Within v2-sregTM, Mn3Si (Fm-3m) (+1% uniaxial strain along [111]) is found to have a density of states within about 0.2 eV of the Fermi level of 0.551 states/eV per atom, a mean Fermi velocity of 2.448 10⁵ m/s, a spin polarisation near the Fermi level of -62.61 % and a largest spin moment on one atom of 1.467 μB. In the lab, unstrained Mn3Si (Fm-3m) shows an ordered moment of 0.19 μB (single crystal, for Mn, single-crystal neutron diffraction).

Within TPSS, YbPd3B2 (P6/mmm) is found to have a density of states within about 0.2 eV of the Fermi level of 0.379 states/eV per atom.

AgLaAsF (P4/nmm, tetragonal) was studied in WC, where its density of states within about 0.2 eV of the Fermi level equals 0.027 states/eV per atom.

HfSSe (P6_3mc, hexagonal) (on the lattice of ReSSe) was studied in LDA, where its density of states within about 0.2 eV of the Fermi level equals 0.819 states/eV per atom.

Ni3PtCa2 (R-3m, rhombohedral) was studied in r2SCAN+rVV10, where its density of states within about 0.2 eV of the Fermi level equals 0.845 states/eV per atom.

Ga4ScYLa2 (P4/mmm, tetragonal) was studied in mTASK, where its density of states within about 0.2 eV of the Fermi level equals 0.464 states/eV per atom.

Al2La4O (I4/mmm, tetragonal) (+1.2% shear strain between [110] and [001]) was studied in HISS, where its density of states within about 0.2 eV of the Fermi level equals 0.458 states/eV per atom, its energy relative to the unstrained cell equals 0.270 meV/atom and its shear stress equals 0.241 GPa.

NaCl-type ZnSe was studied in r2SCAN-L, where its density of states within about 0.2 eV of the Fermi level equals 0.308 states/eV per atom and its mean Fermi velocity equals 4.250 10⁵ m/s.